First-principles data

With PBE+D4, we obtain for trigonal AlBN2 [No. 164] a volume of 12.0 Å³/atom.
With vdW-DF, we obtain for LaPdInGa [Cmmm] (remark: doubtful: it relaxed to a cell whose proportions differ from the given one's by over 8%) a formation energy of -0.66 eV/atom.
With GGA-PBE, we obtain for CaC2-type LaC2 (+0.8% uniaxial strain along [001]) a volume of 17.2 Å³/atom. Experimentally, unstrained LaC2 (I4/mmm) has a volume of 16.95 Å³/atom (diffraction).
With GGA-PBE, we obtain for tetragonal AlGaN2 (aluminum gallium nitride) [No. 123] (on the lattice of ScGaN2) (remark: doubtful: the gap is so narrow that the bands may be crossed or inverted) a computed band gap of 0.13 eV.
Calculations on hexagonal MnCoGe [P63/mmc] (+0.8% biaxial strain in the (0001) plane) with GGA-PBE yield a strain normal to the (0001) plane of -0.423 %.
With PET-MAD-S 1.6 (machine-learned potential), we obtain for Sn3P4 [P63/m] a bulk modulus of 48 GPa.
Calculations on trigonal InAl5N5P [No. 156] with MACE-MPA-0 (machine-learned potential) yield an elastic constant C44 of 46.45 GPa.
Calculations on Eu2AgCuAs2 [P-6m2] with MACE-MPA-0 (machine-learned potential) (remark: without LO-TO splitting) yield a highest zone-center phonon frequency of 211 cm-1.
Calculations on tetragonal PbZrO3 (lead zirconium oxide) [No. 99] (+1.2% biaxial strain in the (100) plane) with GGA-PBE yield an energy relative to the unstrained cell of 2.610 meV/atom and a mean in-plane stress, positive in tension of 2.211 GPa.
With MACE-MPA-0 (machine-learned potential), we obtain for NiAs-type MoN (-0.5% uniaxial strain along [0001]) an energy relative to the unstrained cell of 0.205 meV/atom and a uniaxial stress, positive in tension of -1.279 GPa.
With PBE+U, we obtain for tetragonal Rb4K2Ni2O5 (rubidium potassium nickel oxide) [No. 136] a volume of 21.9 Å³/atom.
With vdW-DF-C09, we obtain for Sr2SnZrO6 [Amm2] (at 8 GPa) a mean electron effective mass of 0.32 m_e.
Calculations on perovskite RbMnF3 with GGA-PBE (remark: not the ground state) yield a density of 4.124 g/cm³, a mean distance to the nearest neighbour of 2.328 Å, a lattice constant a of 4.300 Å and a mean distance from the Rb site to its 12 nearest neighbours of 3.040 Å. When it is measured, the density is 4.3 g/cm³ (298 K, X-ray density) and a = 4.25 Å.
Calculations on γ-TiAl with optB88-vdW yield a volume of 16.1 Å³/atom.
Calculations on tetragonal In2GaAlN4 (indium gallium aluminum nitride) [No. 82] with HSE06@PBE yield a computed smallest direct gap of 2.035 eV.
With GGA-PBEsol, we obtain for rhombohedral ScRuAl2O6 (scandium ruthenium aluminum oxide) [No. 146] a net magnetic moment of 0.10 μB/atom.